Computed values

| Crystal | Space group | System | experimental value | Functional | Remark | V/N [A^3/atom] |
|---|---|---|---|---|---|---|
| ordered Zr₀.₂₅Hf₀.₂₅Ti₀.₅O₂ | P-1 | biaxial ε∥ = -1%, (001) plane | - | CHGNet 0.3.0 (machine-learned potential) | - | 12 |
| Al4P3As | Pmm2 | - | - | GFN1-xTB (tight binding) | - | 21 |
| Au₄NF | P-43m | at 2.5 GPa | - | PBE+D3 | - | 19 |
| thortveitite-type magnesium diarsenate | - | uniaxial strain ∥ [100]: -1% | unstrained Mg2As2O7 (C2/m): volume = 11.77 Å³/atom (diffraction) | PBE | - | 12 |
| Ag₂Sr | Imma | - | volume = 25.57 Å³/atom (diffraction) | SevenNet-l3i5 (machine-learned potential) | - | 27 |
| Mn₃CrAg₂O₈ | R-3m | - | - | PBE+U | - | 12 |
| CuNi₂Ru₂ | C2/m | - | - | PBEsol | - | 12 |
| 4H-carborundum | - | biaxial ε∥ = -1.6%, (11-20) plane | unstrained SiC (R3m): volume = 10.33 Å³/atom (diffraction) | EDIP (force field) | - | 10 |
| Au | Fm-3m | - | volume = 16.96 Å³/atom (diffraction) | PBE | - | 18 |
| BiAuF₄ | Cmmm | - | - | SevenNet-l3i5 (machine-learned potential) | doubtful: it relaxed to a cell whose proportions differ from the given one's by over 8% | 23 |
| Ga₃P₂As | Imm2 | - | - | GFN1-xTB (tight binding) | - | 23 |
| ZrTiS4 | P-4m2 | - | - | r2SCAN | - | 20 |